Computed values

compound; symmetry; system; theory; result; experimental value
CdIn₂S₄; Ama2; -; GGA-PBEsol; hole effective mass m_h* harmonically averaged over directions 0.436 m_e; CdIn2S4 (Fd-3m): hole mass = 0.3 m_e
(1 1 0)-oriented ordered Sn₀.₅Ge₀.₅Se surface; Cmc2₁; 8.3 Å thick; r²SCAN; calculated min. direct gap 1.023 eV; -
Sb₂Te₃; R3̄m; 2D slab, layer count 1; r²SCAN; E_vac − E_VBM 5.02 eV; -
Fe₃NiB₄; Pm; -; GGA-PBEsol; E_form -0.43 eV atom⁻¹; -
α-SnO; P4/nmm; -; vdW-DF-cx; atomic volume 17.9 Å^3/atom; volume = 18.13 Å³/atom (296 K, diffraction)
N-melilite (Y₂Si₃N₄O₃); -; (1 0 0) surface plane, 7.6 Å thick; GGA-PBEsol; CBM depth below vacuum 3.09 eV; -
ordered CdSe₀.₅Te₀.₅; R3m; neutral tellurium-on-selenium antisite (Te_Se), 28 atoms per supercell, pure elements as reference; r²SCAN; defect formation energy 0.33 eV; -
Cr₂In; I4/mmm; -; DFT-LDA; "D(E) averaged from about 0.2 eV below to about 0.2 eV above E_F 0.932 states/eV per atom; ⟨v_F⟩ 2.820 10⁵ m/s"; -